Computed values

NaSbSr in P-62m, #189 was studied in r²SCAN (remark: doubtful: it includes the strain energy of another functional's geometry), where its ΔEf equals -1.03 eV/atom.
NNaOSi in R3m, #160 was studied in PBEsol, where its ΔEf equals -0.58 eV/atom.
Within r²SCAN, MoNiAl2 in Fm-3m is found to have a ΔEf of -0.23 eV/atom.
In experiments on CaGa2 (P63/mmc), the formation enthalpy is -116 kJ/mol, or -0.402 eV per atom (give or take 0.05, at 298 K, by liquid-gallium solution calorimetry). CaGa2 in R-3m, #166 was studied in PBEsol, where its ΔEf equals -0.22 eV/atom.
Within PET-OMAD-S (machine-learned potential), Al6NP5 in P31m, #157 is found to have a ΔEf of -0.65 eV/atom.
AlAs2NSb2 in I-4m2, #119 was studied in PET-MAD-S 1.6 (machine-learned potential) (remark: doubtful: it relaxed to a cell whose proportions differ from the given one's by over 8%), where its ΔEf equals 0.30 eV/atom.
Within PBE, β-BaCu2S2 is found to have a ΔEf of -1.00 eV/atom.
NiI in Fm-3m was studied in LDA, where its ΔEf equals 0.08 eV/atom.
Within PET-OMAD-S (machine-learned potential), defect chalcopyrite CdGa2Te4 is found to have a ΔEf of -0.32 eV/atom.
In the lab, BaMoO4 (I41/a) shows a formation enthalpy of -373.8 kcal/mol (298 K). tetragonal BaMoO4 was studied in PBEsol, where its ΔEf equals -2.64 eV/atom.
RuAl2 in I4/mmm was studied in r²SCAN, where its ΔEf equals -0.76 eV/atom.
Al4As3N in I-42m, #121 was studied in PET-OMAD-S (machine-learned potential), where its ΔEf equals -0.56 eV/atom.
HfNbSi2 in R-3m, #166 was studied in r²SCAN, where its ΔEf equals -0.42 eV/atom.
Within PBEsol, N2TiZr in P-6m2, #187 is found to have a ΔEf of -1.80 eV/atom.
Within PBEsol, Al3CuIr in P3m1, #156 is found to have a ΔEf of -0.58 eV/atom.
As measured, HfC (Fm-3m) has a formation enthalpy of -230.3 kJ/mol, or -1.193 eV/atom (B1, 298 K). rock-salt HfC in Fm-3m was studied in RPBE, where its ΔEf equals -1.01 eV/atom.
fluorite-type In2Pt was studied in PBEsol, where its ΔEf equals -0.49 eV/atom.
Within LDA, Ga3Pt in Pm-3n, #223 is found to have a ΔEf of -0.29 eV/atom.
In experiments on ZnSe (F-43m), the formation enthalpy is -163.2 kJ/mol (298 K). wurtzite ZnSe in P63mc was studied in MACE-MPA-0 (machine-learned potential), where its ΔEf equals -0.73 eV/atom.
AuGaPdSb in P3m1, #156 was studied in PET-OMAD-S (machine-learned potential), where its ΔEf equals -0.29 eV/atom.
Within PET-OMat-S (machine-learned potential), Al3P2Sb in P3m1, #156 is found to have a ΔEf of -0.39 eV/atom.
N3Sc2Y in I4/mmm, #139 was studied in PBEsol, where its ΔEf equals -1.96 eV/atom.
Within PBEsol, NaNbO2 in P63/mmc is found to have a ΔEf of -2.36 eV/atom.
In the lab, ZrZn2 (Fd-3m) shows a formation enthalpy of -148 kJ/mol (298 K). C15 ZrZn2 in Fd-3m was studied in PBE, where its ΔEf equals -0.38 eV/atom.